Computed values

Within DFT-r2SCAN, lacunar spinel GaNb4Se8 (remark: the magnetic order is undecided) is found to have a maximum local magnetic moment of 0.13 μ_B, a J_s of 0.03 T, an absolute spin polarisation at the Fermi level of 52 % and an energy of the lowest non-ferromagnetic order relative to the ferromagnetic state of 2 meV per magnetic atom.

Within DFT-r2SCAN, Heusler Co2FeGa is found to have a maximum local magnetic moment of 2.95 μ_B, a J_s of 1.32 T and an absolute spin polarisation at the Fermi level of 6 %. Experimentally, Co2FeGa (Fm-3m) has a saturation moment per atom of 1.29 μB.

TiCrC2 (R-3m, #166) was studied in DFT-r2SCAN (remark: the magnetic order is undecided), where its maximum local magnetic moment equals 1.77 μ_B, its J_s equals 0.55 T, its absolute spin polarisation at the Fermi level equals 71 % and its energy of the lowest non-ferromagnetic order relative to the ferromagnetic state equals 1 meV per magnetic atom.

MnGa(BO3)2 (P-1, #2) was studied in r²SCAN+U, where its maximum local magnetic moment equals 3.42 μ_B, its J_s equals 0.00 T and its energy of the lowest non-ferromagnetic order relative to the ferromagnetic state equals -2 meV per magnetic atom.

Within r²SCAN+U, LaYCr2O8 (I-4m2) is found to have a maximum local magnetic moment of 0.84 μ_B, a J_s of 0.14 T and an energy of the lowest non-ferromagnetic order relative to the ferromagnetic state of 4 meV per magnetic atom.

Within r²SCAN+U, BaGdFe4O7 (P21, #4) is found to have a maximum local magnetic moment of 6.83 μ_B, a J_s of 0.38 T and an energy of the lowest non-ferromagnetic order relative to the ferromagnetic state of -69 meV per magnetic atom.

Within DFT-r2SCAN, Li2EuGeSe4 (I-42m, #121) is found to have a maximum local magnetic moment of 6.90 μ_B, a J_s of 0.00 T and an energy of the lowest non-ferromagnetic order relative to the ferromagnetic state of -2 meV per magnetic atom.

Within DFT-r2SCAN, Sr2IrO4 (I4/mmm, #139) (remark: the magnetic order is undecided) is found to have a maximum local magnetic moment of 0.45 μ_B, a J_s of 0.12 T, an absolute spin polarisation at the Fermi level of 69 % and an energy of the lowest non-ferromagnetic order relative to the ferromagnetic state of 1 meV per magnetic atom. In the lab, Sr2IrO4 (I41/acd) shows a saturation moment per atom of 0.02 μB (weak ferromagnetic net moment from canted spins). In the lab, Sr2IrO4 (single-layer Ruddlesden-Popper, tetragonal, I41/acd) shows an ordered moment of 0.29 μB (for Ir, neutron powder diffraction).

LiSc5In3 (P63/mcm, #193) was studied in DFT-r2SCAN (remark: the magnetic order is undecided), where its maximum local magnetic moment equals 0.26 μ_B, its J_s equals 0.00 T, its absolute spin polarisation at the Fermi level equals 0.00 % and its energy of the lowest non-ferromagnetic order relative to the ferromagnetic state equals 0.0 meV per magnetic atom.

Within DFT-r2SCAN, Pb5V3O12 (P63/m, #176) (remark: the magnetic order is undecided) is found to have a maximum local magnetic moment of 0.56 μ_B, a J_s of 0.00 T and an energy of the lowest non-ferromagnetic order relative to the ferromagnetic state of -7 meV per magnetic atom.

NiTa2O6 (P42/mnm) was studied in r²SCAN+U, where its maximum local magnetic moment equals 1.71 μ_B, its J_s equals 0.00 T and its energy of the lowest non-ferromagnetic order relative to the ferromagnetic state equals -4 meV per magnetic atom. In the lab, it shows an ordered moment of 1.6 μB (for Ni, 1.5 K, neutron powder diffraction).

Within r²SCAN+U, V6O13 (Cm, #8) (remark: the magnetic order is undecided) is found to have a maximum local magnetic moment of 0.94 μ_B, a J_s of 0.21 T, an absolute spin polarisation at the Fermi level of 100 % and an energy of the lowest non-ferromagnetic order relative to the ferromagnetic state of 1 meV per magnetic atom.

B2 MnNi (Pm-3m, #221) was studied in DFT-r2SCAN, where its maximum local magnetic moment equals 3.78 μ_B, its J_s equals 2.25 T, its absolute spin polarisation at the Fermi level equals 39 % and its energy of the lowest non-ferromagnetic order relative to the ferromagnetic state equals 139 meV per magnetic atom.

defect chalcopyrite CoGa2S4 was studied in DFT-r2SCAN, where its maximum local magnetic moment equals 2.34 μ_B, its J_s equals 0.00 T and its energy of the lowest non-ferromagnetic order relative to the ferromagnetic state equals -9 meV per magnetic atom.

Ba3CrO5 (I4/mcm, #140) was studied in r²SCAN+U, where its maximum local magnetic moment equals 1.49 μ_B, its J_s equals 0.00 T and its energy of the lowest non-ferromagnetic order relative to the ferromagnetic state equals -1 meV per magnetic atom.

Within DFT-r2SCAN, Co2Si3 (P-4c2, #116) is found to have a maximum local magnetic moment of 0.51 μ_B, a J_s of 0.19 T, an absolute spin polarisation at the Fermi level of 19 % and an energy of the lowest non-ferromagnetic order relative to the ferromagnetic state of 9 meV per magnetic atom.

Within DFT-r2SCAN, Sr2ZnIrO6 (I4/m) is found to have a maximum local magnetic moment of 1.15 μ_B, a J_s of 0.00 T and an energy of the lowest non-ferromagnetic order relative to the ferromagnetic state of -50 meV per magnetic atom.

Dy6TlSi2 (Immm, #71) was studied in DFT-r2SCAN (remark: 4f moments left out), where its maximum local magnetic moment equals 0.05 μ_B, its J_s equals 0.02 T and its absolute spin polarisation at the Fermi level equals 5 %.

Within DFT-r2SCAN, Mn3Co4Ge6 (Cmm2, #35) is found to have a maximum local magnetic moment of 4.00 μ_B, a J_s of 0.70 T, an absolute spin polarisation at the Fermi level of 16 % and an energy of the lowest non-ferromagnetic order relative to the ferromagnetic state of 8 meV per magnetic atom.

Lu2C (R-3m, #166) was studied in DFT-r2SCAN (remark: the magnetic order is undecided), where its maximum local magnetic moment equals 0.01 μ_B, its J_s equals 0.03 T and its absolute spin polarisation at the Fermi level equals 33 %.

Within DFT-r2SCAN, YZr4O9 (P1, #1) (remark: the magnetic order is undecided) is found to have a maximum local magnetic moment of 0.16 μ_B, a J_s of 0.07 T and an energy of the lowest non-ferromagnetic order relative to the ferromagnetic state of 0.0 meV per magnetic atom.

alpha-MnB2O4 was studied in r²SCAN+U, where its maximum local magnetic moment equals 4.22 μ_B, its J_s equals 0.00 T and its energy of the lowest non-ferromagnetic order relative to the ferromagnetic state equals -8 meV per magnetic atom.

Co2(CO3)(OH)2 (P21/c, #14) was studied in r²SCAN+U, where its maximum local magnetic moment equals 2.62 μ_B, its J_s equals 0.00 T and its energy of the lowest non-ferromagnetic order relative to the ferromagnetic state equals -15 meV per magnetic atom.

Within DFT-r2SCAN, PbAu3O6 (C2/m, #12) (remark: the magnetic order is undecided) is found to have a maximum local magnetic moment of 0.11 μ_B, a J_s of 0.00 T and an energy of the lowest non-ferromagnetic order relative to the ferromagnetic state of -3 meV per magnetic atom.

Within DFT-r2SCAN, hcp Pd (P63/mmc, #194) is found to have a maximum local magnetic moment of 0.44 μ_B, a J_s of 0.33 T, an absolute spin polarisation at the Fermi level of 82 % and an energy of the lowest non-ferromagnetic order relative to the ferromagnetic state of 15 meV per magnetic atom.

Within DFT-r2SCAN, CuMn2Te4 (Fd-3m, #227) is found to have a maximum local magnetic moment of 3.95 μ_B, a J_s of 0.46 T, an absolute spin polarisation at the Fermi level of 75 % and an energy of the lowest non-ferromagnetic order relative to the ferromagnetic state of 65 meV per magnetic atom.

Within DFT-r2SCAN, NiPt5 (Cmmm) is found to have a maximum local magnetic moment of 1.23 μ_B, a J_s of 0.29 T, an absolute spin polarisation at the Fermi level of 14 % and an energy of the lowest non-ferromagnetic order relative to the ferromagnetic state of 6 meV per magnetic atom.

Fe2Co4GaSi (R-3m) was studied in DFT-r2SCAN, where its maximum local magnetic moment equals 3.01 μ_B, its J_s equals 1.44 T, its absolute spin polarisation at the Fermi level equals 100 % and its energy of the lowest non-ferromagnetic order relative to the ferromagnetic state equals 181 meV per magnetic atom.

Within DFT-r2SCAN, Ti2VW (Fm-3m, #225) is found to have a maximum local magnetic moment of 1.97 μ_B, a J_s of 0.54 T, an absolute spin polarisation at the Fermi level of 1 % and an energy of the lowest non-ferromagnetic order relative to the ferromagnetic state of 24 meV per magnetic atom.

Within DFT-r2SCAN, Ca2AlO4 (I4/mmm) is found to have a maximum local magnetic moment of 0.25 μ_B, a J_s of 0.15 T, an absolute spin polarisation at the Fermi level of 96 % and an energy of the lowest non-ferromagnetic order relative to the ferromagnetic state of 10 meV per magnetic atom.

Fe5Ir3 (Cmmm, #65) was studied in r²SCAN+rVV10, where its maximum local magnetic moment equals 3.28 μ_B, its J_s equals 2.06 T, its absolute spin polarisation at the Fermi level equals 39 % and its energy of the lowest non-ferromagnetic order relative to the ferromagnetic state equals 111 meV per magnetic atom.

Within DFT-r2SCAN, Ti3Pd2 (P4/mmm) (remark: the magnetic order is undecided) is found to have a maximum local magnetic moment of 0.68 μ_B, a J_s of 0.08 T, an absolute spin polarisation at the Fermi level of 2 % and an energy of the lowest non-ferromagnetic order relative to the ferromagnetic state of -7 meV per magnetic atom.